Calculated properties

Q: What does PBE+D3(BJ) give for hexagonal tungsten disulfide (WS2) (P63/mmc) ((0001) plane strained biaxially by +1.2%) (remark: without LO-TO splitting)?
A: The maximum zone-center phonon frequency (no LO-TO splitting) is 433 1/cm.
Experimentally, unstrained WS2 (P63/mmc) has a highest zone-centre phonon of 438.3 cm⁻¹ (powder, 300 K, infrared reflectance).

Q: What does r²SCAN+D3(BJ) give for rhombohedral ordered MgGe0.5Si0.5O3 (R3) ((0001) plane strained biaxially by -3.6%)?
A: The me* is 0.44 m₀.

Task: estimate the GGA-PBEsol result for orthorhombic ordered In0.75Ga0.25As0.25P0.75 (Pmm2).
Answer: atomic volume 24.7 Å³ per atom

Q: What does PET-OMAD-S (machine-learned potential) give for ZrTaTi2Si4 (Pmmm) (remark: without LO-TO splitting)?
A: The maximum zone-center phonon frequency (no LO-TO splitting) is 379 1/cm.

Q: What does GGA-PBEsol give for orthorhombic TiCoSi4 (F222) (pressurized to 20 GPa)?
A: The unit cell dimension a is 4.389 Å, the lattice parameter b is 7.541 Å, the lattice parameter c is 8.326 Å, the density is 5.281 g/cm3, the average distance from each atom to its closest neighbor is 2.434 Å and the mean bond length between the Co site and its 10 nearest neighbours is 2.488 Å.

Task: estimate the r2SCAN meta-GGA result for cubic ordered Mg0.75Cd0.25O (Pm-3m) (remark: doubtful).
Answer: harmonic average of the effective mass of holes over crystal directions 0.618 m₀

Task: estimate the GGA-PBEsol result for orthorhombic VNbO4 (Cmmm).
Answer: density 5.323 g/cm3, average distance from each atom to its closest neighbor 1.979 Å, unit cell dimension a 6.571 Å, lattice parameter b 6.661 Å, lattice parameter c 2.962 Å and shortest interatomic distance involving V 1.970 Å

Task: estimate the PET-OMat-S (machine-learned potential) result for monoclinic Sc5AlN6 (C2/m).
Answer: lowest zone-center optical phonon frequency (negative if imaginary) 159.3 1/cm

Q: What does MACE-MPA-0 (machine-learned potential) give for hexagonal HfTaNi6 (P-6m2) ((11-20) plane strained biaxially by +2%)?
A: The energy difference ΔE with respect to the unstrained lattice is 10.82 meV/atom and the avg. in-plane stress (+ = tension) is 6.794 GPa.

Task: estimate the GGA-PBEsol result for orthorhombic WMo2Si6 (C222) (uniaxial [010] strain of -1.5%) (remark: without LO-TO splitting).
Answer: maximum zone-center phonon frequency (no LO-TO splitting) 424 1/cm

Task: estimate the SCAN result for MgCo6Si6 (P6/mmm) (remark: doubtful: it includes the strain energy of another functional's geometry).
Answer: E_form -0.42 eV atom⁻¹

Q: What does r2SCAN meta-GGA give for monoclinic Ge2ScSbTe5 (Cm)?
A: The me* is 0.11 m₀.